Calculated properties

At the PET-OMat-S (machine-learned potential) level, Ir3Co4Ag (Cm) shows a lowest zone-center optical phonon frequency (negative if imaginary) of 74.14 cm-1.
At the r²SCAN level, Nb4ZnC2As (P-6m2) shows a near-Fermi-level density of states (DOS, window half-width ≈ 0.2 eV) of 0.339 states/eV per atom.
According to PBEsol+DMFT, Ta4Pd (I4/m) has a max. long-lived d moment (PM state) of 0.035 μ_B, a largest equal-time local magnetic moment of any d shell of 0.861 μ_B and a quasiparticle mass enhancement factor m*/mb of 1.006.
According to rSCAN, LiCd2AlSe4 (I-4) has an atomic volume of 25.6 Å³ per atom.
According to HSE, K6OSe2 (P-3m1) (+3% shear strain between [1-100] and [0001]) has a calculated direct band gap of 2.689 eV, a median of the energy distribution of optical transitions of 6.649 eV, an E_strain of 1.043 meV/atom and a shear stress τ of 0.372 GPa.
At the PET-MAD-S 1.6 (machine-learned potential) level, TiV3Rh12 (Im-3m) (remark: without LO-TO splitting) shows a highest phonon wavenumber at q = 0 (without LO–TO splitting) of 255 cm-1.
At the HSE12s level, NaCl-type neptunium monobismuthide shows a maximum spin magnetic moment on a single atom of 3.633 μ_B. As measured, NpBi (Fm-3m) has an ordered moment of 2.42 μB (for Np).
At the HSE level, CdZnTe2 (Pna21) (-1.2% uniaxial strain along [001]) shows a calculated direct band gap of 1.912 eV.
According to PET-MAD-S 1.6 (machine-learned potential), Sr3Mg3SeTeS4 (C2) has an atomic volume of 24.4 Å³ per atom.
According to GGA-PBEsol, Li6UO6 (R-3m) (+3% uniaxial strain along [1-100]) (remark: doubtful: two programs disagree under PBEsol) has a lowest zone-center optical phonon frequency (negative if imaginary) of 35.30 cm-1.
According to r²SCAN, MgCd3Se3Te (Pmm2) (-0.5% biaxial strain in the (001) plane) (remark: doubtful: the average over energy may be far from the value at the Fermi level itself, and can even change the other way) has a near-Fermi-level density of states (DOS, window half-width ≈ 0.2 eV) of 0.096 states/eV per atom.
According to GGA-PBEsol, Co2Sn3 (P-4c2) (+2% biaxial strain in the (001) plane, other dimensions held) has an average distance from each atom to its closest neighbor of 2.559 Å, a minimum distance from Co to its nearest neighbors of 2.552 Å and a maximum distance from Co to its first-shell neighbors of 2.731 Å.